Calculated properties

## GaAl2Sb3 in I-4m2, uniaxially strained by +1% along [001], zero transverse strain
PBE0 results
calculated electronic band gap: 2.07 eV

## LaPt4In in F-43m, +1% biaxial strain in (001), no Poisson relaxation
DFT-PBEsol results
calculated electronic band gap: 0.00 eV

## AlBN2 in P-6m2, pressurized to 1 GPa
DFT-HSE06 results
calculated electronic band gap: 3.51 eV

## Au2BrI in Amm2, cell parameters taken from Au2ClI
PBEsol+D3(BJ) results
calculated electronic band gap: 0.00 eV

## NbMnCoAl in F-43m
GW (G0W0 from PBE) results
remark: doubtful: the step to a band edge, which was taken from another method's bands, may not hold here
calculated electronic band gap: 0.00 eV

## HgBe3S2Se2 in Pmm2, +2% biaxial strain in (010), no Poisson relaxation
HSE06@PBE results
calculated electronic band gap: 2.27 eV

## La4S3Te3 in R3m
DFT-HSE06 results
calculated electronic band gap: 1.40 eV

## LiBO2 in P2_1/c
HSE06@PBE results
calculated electronic band gap: 7.45 eV
experimental value: optical gap = 7.56 eV (vacuum-UV transmission cutoff)

## 4H-GeC in P6_3mc, +2% (0001) biaxial strain
GW (G0W0 from PBE) results
calculated electronic band gap: 2.62 eV

## MnTiO3 in R3c, +1.5% (0001) biaxial strain
DFT-r2SCAN results
calculated electronic band gap: 1.74 eV

## GeSb2Se2Te2, isolated sheet
DFT-HSE06 results
remark: doubtful: the step to a band edge, which was taken from another method's bands, may not hold here
calculated electronic band gap: 0.85 eV

## Li2TaVO6 in R-3, cell parameters taken from Li2TaPO6
DFT-PBE results
calculated electronic band gap: 1.44 eV